- Mo8Ni in I4/mmm, no. 139: EAM (force field) bulk modulus 229 GPa
- ordered Cd0.2Hg0.4Zn0.4S in R3m, no. 160: PET-OMAD-S (machine-learned potential) bulk modulus 63 GPa
- Pt8Zr in I4/mmm, no. 139: MACE-MPA-0 (machine-learned potential) bulk modulus 240 GPa
- CaY3Al8 in R3m, no. 160: MACE-MPA-0 (machine-learned potential) bulk modulus 69 GPa
- SnNi2AuIn2 in Cmmm, no. 65: PET-OMat-S (machine-learned potential) bulk modulus 93 GPa
- MgCd2Sc6Al3 in C2/m, no. 12, constrained to the MgCd2Sc6In3 lattice: MACE-MPA-0 (machine-learned potential) bulk modulus 50 GPa
- Sc3TaSn2 in P-3m1: r2SCAN bulk modulus 94 GPa
- NbSnPt2S8 in P2/m, no. 10: rVV10 bulk modulus 45 GPa
- LiHfIrGe in F-43m, no. 216: PBEsol bulk modulus 169 GPa
- CrMoMn2Rh12 in I4/mmm, no. 139: PET-OMat-S (machine-learned potential) bulk modulus 221 GPa
- Np in Im-3m: BEEF-vdW bulk modulus 152 GPa [observed: Np (Pnma): bulk modulus = 117 GPa (polycrystal, 298 K, ultrasonic pulse overlap)]
- PtInPb in P4/nmm, no. 129: PET-OMat-S (machine-learned potential) bulk modulus 71 GPa